First-principles data

At the PBEsol level, Ge-I shows a Poisson's ratio (Voigt–Reuss–Hill average) of 0.219, an empirical Vickers hardness estimate of 7.127 GPa, a polycrystalline longitudinal elastic wave velocity v_l of 5.003 km s⁻¹, a v_t (polycrystal) of 2.999 km s⁻¹ and a Debye temperature from elastic constants of 347.5 K. In the lab, Ge (Fd-3m) shows a Poisson's ratio of 0.207 (isotropic average of measured elastic constants), a microindentation hardness of 7.644 GPa, a longitudinal speed of sound of 5400 m/s (low frequency), a transverse speed of sound of 3.18 km/s (298 K, quasi-isotropic) and a Debye temperature of 360 K (approximate value).
At the r²SCAN level, RhCoInAl (F4̄3m) shows a Poisson's ratio (Voigt–Reuss–Hill average) of 0.356, a polycrystalline longitudinal elastic wave velocity v_l of 5.386 km s⁻¹, a v_t (polycrystal) of 2.546 km s⁻¹ and a Debye temperature from elastic constants of 352.7 K.
At the r2SCAN+rVV10 level, C₁₈H₁₉Br₂FeN₆O₃S₂ (Cc) shows a Poisson's ratio (Voigt–Reuss–Hill average) of 0.341.
At the optB88-vdW level, LiInGe (F-43m) (on the lattice of LiInSn) shows a Poisson's ratio (Voigt–Reuss–Hill average) of 0.060, a polycrystalline longitudinal elastic wave velocity v_l of 3.085 km s⁻¹, a v_t (polycrystal) of 2.111 km s⁻¹ and a Debye temperature from elastic constants of 228.5 K.
At the B3LYP level, LiTaO3 (Pm-3m) shows a Poisson's ratio (Voigt–Reuss–Hill average) of 0.274, a polycrystalline longitudinal elastic wave velocity v_l of 7.479 km s⁻¹, a v_t (polycrystal) of 4.173 km s⁻¹ and a Debye temperature from elastic constants of 598.9 K. Experimentally, LiTaO3 (R3c) has a longitudinal speed of sound of 6.2 km/s (single crystal) and a Debye temperature of 504 K (from elastic constants, tantalum-rich crystal). Experimentally, LiTaO3 (trigonal, R3c) has a Poisson's ratio of 0.207 (298 K, Hill average of single-crystal elastic constants) and a transverse speed of sound of 3.514 km/s (298 K, Hill average of measured adiabatic single-crystal elastic constants).
According to PBEsol, antiperovskite Lu3AlC (Pm-3m) has a Poisson's ratio (Voigt–Reuss–Hill average) of 0.174, a polycrystalline longitudinal elastic wave velocity v_l of 4.662 km s⁻¹, a v_t (polycrystal) of 2.929 km s⁻¹ and a Debye temperature from elastic constants of 350.3 K.
According to optB88-vdW, ordered CdTe₀.₇₅S₀.₂₅ (Pm3̄m) has a Poisson's ratio (Voigt–Reuss–Hill average) of 0.305, a polycrystalline longitudinal elastic wave velocity v_l of 3.575 km s⁻¹, a v_t (polycrystal) of 1.894 km s⁻¹ and a Debye temperature from elastic constants of 209.1 K.
According to PBEsol, Sc₃AlO (Pm3̄m) has a Poisson's ratio (Voigt–Reuss–Hill average) of 0.235, a polycrystalline longitudinal elastic wave velocity v_l of 7.543 km s⁻¹, a v_t (polycrystal) of 4.439 km s⁻¹ and a Debye temperature from elastic constants of 576.8 K.
According to PBEsol, W₃Ge (Pm3̄n) has a Poisson's ratio (Voigt–Reuss–Hill average) of 0.299, a polycrystalline longitudinal elastic wave velocity v_l of 5.185 km s⁻¹, a v_t (polycrystal) of 2.777 km s⁻¹ and a Debye temperature from elastic constants of 373.2 K.
At the vdW-DF3-opt2 level, TiPtPb (F4̄3m) shows a Poisson's ratio (Voigt–Reuss–Hill average) of 0.350, a polycrystalline longitudinal elastic wave velocity v_l of 3.961 km s⁻¹, a v_t (polycrystal) of 1.902 km s⁻¹ and a Debye temperature from elastic constants of 231.8 K.
At the r²SCAN level, V₆SnSb (Pm3̄) shows a Poisson's ratio (Voigt–Reuss–Hill average) of 0.345, a polycrystalline longitudinal elastic wave velocity v_l of 5.893 km s⁻¹, a v_t (polycrystal) of 2.863 km s⁻¹ and a Debye temperature from elastic constants of 389.4 K.
According to PBEsol, Ir7Ga (Fm-3m) has a Poisson's ratio (Voigt–Reuss–Hill average) of 0.273, a polycrystalline longitudinal elastic wave velocity v_l of 5.380 km s⁻¹, a v_t (polycrystal) of 3.008 km s⁻¹ and a Debye temperature from elastic constants of 413.1 K.
At the WC level, Rb₂TaBr₆ (Fm3̄m) (with the lattice vectors of Cs₂TaBr₆) shows a Poisson's ratio (Voigt–Reuss–Hill average) of 0.246, a polycrystalline longitudinal elastic wave velocity v_l of 1.969 km s⁻¹, a v_t (polycrystal) of 1.143 km s⁻¹ and a Debye temperature from elastic constants of 117.8 K.
At the WC level, BaIn₃ (Pm3̄m) shows a Poisson's ratio (Voigt–Reuss–Hill average) of 0.243, a polycrystalline longitudinal elastic wave velocity v_l of 3.035 km s⁻¹, a v_t (polycrystal) of 1.769 km s⁻¹ and a Debye temperature from elastic constants of 187.7 K.
At the LDA level, CuH (Fm-3m) (remark: doubtful) shows a Poisson's ratio (Voigt–Reuss–Hill average) of 0.398, a polycrystalline longitudinal elastic wave velocity v_l of 5.317 km s⁻¹, a v_t (polycrystal) of 2.193 km s⁻¹ and a Debye temperature from elastic constants of 390.7 K.
According to r²SCAN, Fe₂Co (I4/mmm) has a Poisson's ratio (Voigt–Reuss–Hill average) of 0.274, a polycrystalline longitudinal elastic wave velocity v_l of 6.383 km s⁻¹, a v_t (polycrystal) of 3.563 km s⁻¹ and a Debye temperature from elastic constants of 522.9 K.
According to rVV10, face-centered cubic Rn (initial structure: fcc) has a Poisson's ratio (Voigt–Reuss–Hill average) of 0.291.
At the r²SCAN level, WMnFeGa (F4̄3m) shows a Poisson's ratio (Voigt–Reuss–Hill average) of 0.269, a polycrystalline longitudinal elastic wave velocity v_l of 6.171 km s⁻¹, a v_t (polycrystal) of 3.468 km s⁻¹ and a Debye temperature from elastic constants of 497.0 K.
At the LDA level, MnTiF6 (Fm-3m) shows a Poisson's ratio (Voigt–Reuss–Hill average) of 0.358, a polycrystalline longitudinal elastic wave velocity v_l of 6.788 km s⁻¹, a v_t (polycrystal) of 3.196 km s⁻¹ and a Debye temperature from elastic constants of 436.8 K.
According to HSE06, LiTiRhPb (F4̄3m) (with the lattice vectors of LiZrRhPb) has a Poisson's ratio (Voigt–Reuss–Hill average) of 0.339, a polycrystalline longitudinal elastic wave velocity v_l of 3.878 km s⁻¹, a v_t (polycrystal) of 1.915 km s⁻¹ and a Debye temperature from elastic constants of 248.4 K.
According to r²SCAN, Hf₇Te (Fm3̄m) has a Poisson's ratio (Voigt–Reuss–Hill average) of 0.301, a polycrystalline longitudinal elastic wave velocity v_l of 3.689 km s⁻¹, a v_t (polycrystal) of 1.970 km s⁻¹ and a Debye temperature from elastic constants of 234.8 K.
At the r²SCAN level, TaSb (P213) shows a Poisson's ratio (Voigt–Reuss–Hill average) of 0.310, a polycrystalline longitudinal elastic wave velocity v_l of 4.394 km s⁻¹, a v_t (polycrystal) of 2.304 km s⁻¹ and a Debye temperature from elastic constants of 283.3 K.
According to SG4, Ba2AlSnP (P21/m) has a Poisson's ratio (Voigt–Reuss–Hill average) of 0.240, a polycrystalline longitudinal elastic wave velocity v_l of 3.055 km s⁻¹, a v_t (polycrystal) of 1.787 km s⁻¹ and a Debye temperature from elastic constants of 183.2 K.
According to HSE06+D3, fcc Ar (Fm3̄m) has a Poisson's ratio (Voigt–Reuss–Hill average) of 0.290. In experiments on it, the Poisson's ratio is 0.25 (solid, 0 K, sonic).
According to PBEsol, TiBiO3 (Pm-3m) has a Poisson's ratio (Voigt–Reuss–Hill average) of 0.388, a polycrystalline longitudinal elastic wave velocity v_l of 5.523 km s⁻¹, a v_t (polycrystal) of 2.363 km s⁻¹ and a Debye temperature from elastic constants of 346.8 K.
At the r²SCAN level, AuSbAs (P213) (on the lattice of AuBiAs) shows a Poisson's ratio (Voigt–Reuss–Hill average) of 0.327, a polycrystalline longitudinal elastic wave velocity v_l of 3.370 km s⁻¹, a v_t (polycrystal) of 1.709 km s⁻¹ and a Debye temperature from elastic constants of 197.5 K.
At the r²SCAN level, cubic perovskite BaNbO₃ shows a Poisson's ratio (Voigt–Reuss–Hill average) of 0.270, a polycrystalline longitudinal elastic wave velocity v_l of 6.901 km s⁻¹, a v_t (polycrystal) of 3.875 km s⁻¹ and a Debye temperature from elastic constants of 535.5 K.
At the HSE06 level, C15 LaIr₂ shows a Poisson's ratio (Voigt–Reuss–Hill average) of 0.324, a polycrystalline longitudinal elastic wave velocity v_l of 4.367 km s⁻¹, a v_t (polycrystal) of 2.228 km s⁻¹ and a Debye temperature from elastic constants of 279.5 K.
At the r²SCAN level, LuIn₃ (Pm3̄m) shows a Poisson's ratio (Voigt–Reuss–Hill average) of 0.300, a polycrystalline longitudinal elastic wave velocity v_l of 3.314 km s⁻¹, a v_t (polycrystal) of 1.770 km s⁻¹ and a Debye temperature from elastic constants of 204.8 K. As measured, LuIn3 (Pm-3m) has a Debye temperature of 151 K (single crystal, Grüneisen-Bloch fit to resistivity).
At the r²SCAN level, CoNiAgCu (Pmm2) shows a Poisson's ratio (Voigt–Reuss–Hill average) of 0.352, a polycrystalline longitudinal elastic wave velocity v_l of 4.841 km s⁻¹, a v_t (polycrystal) of 2.313 km s⁻¹ and a Debye temperature from elastic constants of 332.1 K.
At the PBEsol level, Cs₂LiBiCl₆ (Fm3̄m) (with the lattice vectors of Cs₂LiInCl₆) shows a Poisson's ratio (Voigt–Reuss–Hill average) of 0.293, a polycrystalline longitudinal elastic wave velocity v_l of 3.656 km s⁻¹, a v_t (polycrystal) of 1.978 km s⁻¹ and a Debye temperature from elastic constants of 220.0 K.
According to PBEsol, ordered Cd₀.₄Hg₀.₄Zn₀.₂Te (I4̄m2) has a Poisson's ratio (Voigt–Reuss–Hill average) of 0.343, a polycrystalline longitudinal elastic wave velocity v_l of 3.078 km s⁻¹, a v_t (polycrystal) of 1.504 km s⁻¹ and a Debye temperature from elastic constants of 156.7 K.